Calculated properties

At the PET-OMat-S (machine-learned potential) level, Sr$_{3}$CoFe$_{2}$O$_{6}$ in P4/mmm, tetragonal shows a shear modulus (Hill average) of 52.95 GPa, a Young's modulus (Hill average) of 133.3 GPa, an elastic constant C11 of 188.6 GPa, an elastic constant C12 of 104.5 GPa, an elastic constant C13 of 34.36 GPa and an elastic constant C33 of 138.4 GPa.
At the r2SCAN+D3(BJ)-ATM level, Ba$_{2}$AlSbO$_{6}$ in P4/mmm, tetragonal shows an elastic constant C33 of 221.2 GPa, an elastic constant C44 of 135.1 GPa, a Poisson's ratio (Hill average) of 0.213, a longitudinal speed of sound in a polycrystal of 6.776 km/s, a transverse speed of sound in a polycrystal of 4.092 km/s and an elastic Debye temperature of 576.4 K.
According to MACE-MPA-0 (machine-learned potential), YAlN$_{2}$ in P4/mmm, tetragonal has a lowest optical phonon at the zone centre (negative if imaginary) of -346.2 cm⁻¹.
At the DFT (LDA) level, SrNi$_{2}$Ge$_{2}$ in I4/mmm, tetragonal (uniaxially strained by +3% along [001]) shows a volume of 17.0 Å³ per atom.
According to PET-MAD-S 1.6 (machine-learned potential), Ga$_{4}$PAs$_{2}$Sb in R3m, rhombohedral (remark: without LO-TO splitting) has a highest zone-center phonon frequency of 353 cm⁻¹.
According to HSEsol, wurtzite indium nitride has a theoretical band gap of 0.67 eV. Experimentally, it has a band gap of 0.7 eV (approximate).
At the PET-OMat-S (machine-learned potential) level, YFe$_{2}$B$_{2}$ in I4/mmm, tetragonal shows a volume of 12.3 Å³ per atom.
At the DFT (PBEsol) level, Ta$_{2}$MoCo$_{9}$ in R$\bar{3}$m, rhombohedral (uniaxially strained by +0.8% along [0001]) shows a volume of 11.4 Å³ per atom.
At the MACE-MPA-0 (machine-learned potential) level, B2 PdCu in Pm$\bar{3}$m, cubic shows a bulk modulus of 144 GPa.
According to DFT (PBEsol), Eu2CdZn in P4/mmm has a net magnetic moment of 3.50 μB per atom.
At the DFT (r2SCAN) level, ZrTiN2 in R-3m shows a density of states within about 0.2 eV of the Fermi level of 0.394 states/eV per atom and a mean Fermi velocity of 6.788 10⁵ m/s.
According to DFT (r2SCAN), Hf$_{2}$Ti$_{3}$N$_{5}$ in C2/m, monoclinic (uniaxially strained by +0.75% along [001]) has a longest distance from Hf to its first shell of neighbours of 2.262 Å and a mean transverse strain of -0.193 %.
According to rev-vdW-DF2, ZrHf2S6 in P-3m1 has a density of 5.310 g/cm³, a mean distance to the nearest neighbour of 2.555 Å, a lattice constant a of 3.634 Å, a lattice constant c of 17.51 Å and a mean distance from the Hf site to its 6 nearest neighbours of 2.550 Å.
According to MACE-MPA-0 (machine-learned potential), In$_{2}$Ga$_{2}$SeTe$_{3}$ in Fmm2, orthorhombic (biaxial ε$_{∥}$ = +3%, (100) plane) has a volume of 32.0 Å³ per atom.
According to DFT (PBEsol), Ca$_{5}$Ga$_{2}$As$_{6}$ in Pbam, orthorhombic (biaxial ε$_{∥}$ = +1.2%, (100) plane) has a volume of 23.8 Å³ per atom. Measurements on unstrained Ca5Ga2As6 (Pbam) find a volume of 23.90 Å³/atom (diffraction).
According to DFT (PBEsol), Mg$_{2}$SO in P4/mmm, tetragonal (biaxial ε$_{∥}$ = -0.5%, (001) plane) has an energy relative to the unstrained cell of 0.531 meV/atom and a mean in-plane stress, positive in tension of -1.125 GPa.